Calculated properties

With r2SCAN, we obtain for PbCdSnS3 (lead cadmium tin sulfide) in No. 156 a density of 6.223 g/cm³, a mean distance to the nearest neighbour of 2.841 Å, a lattice constant a of 4.071 Å, a lattice constant c of 9.939 Å and a mean distance from the S site to its 6 nearest neighbours of 2.878 Å. Calculations on CsPbCO3H in No. 187 (at a pressure of 3 GPa) with r2SCAN yield a lattice constant a of 5.364 Å, a lattice constant c of 4.742 Å, a density of 5.637 g/cm³, a mean distance to the nearest neighbour of 1.841 Å, a shortest distance from C to its first shell of neighbours of 1.291 Å and a longest distance from C to its first shell of neighbours of 1.291 Å. Calculations on C14H16N2O6 in No. 2 (at a pressure of 2 GPa) with HSE06+D3(BJ) yield a calculated band gap of 2.47 eV. With r2SCAN+D3(BJ), we obtain for C30H32N2O2 in No. 2 (at a pressure of 1 GPa) a volume of 7.9 Å³ per atom. In experiments on C30H32N2O2 (P-1) at ambient pressure, the volume is 9.14 Å³/atom (293 K, diffraction).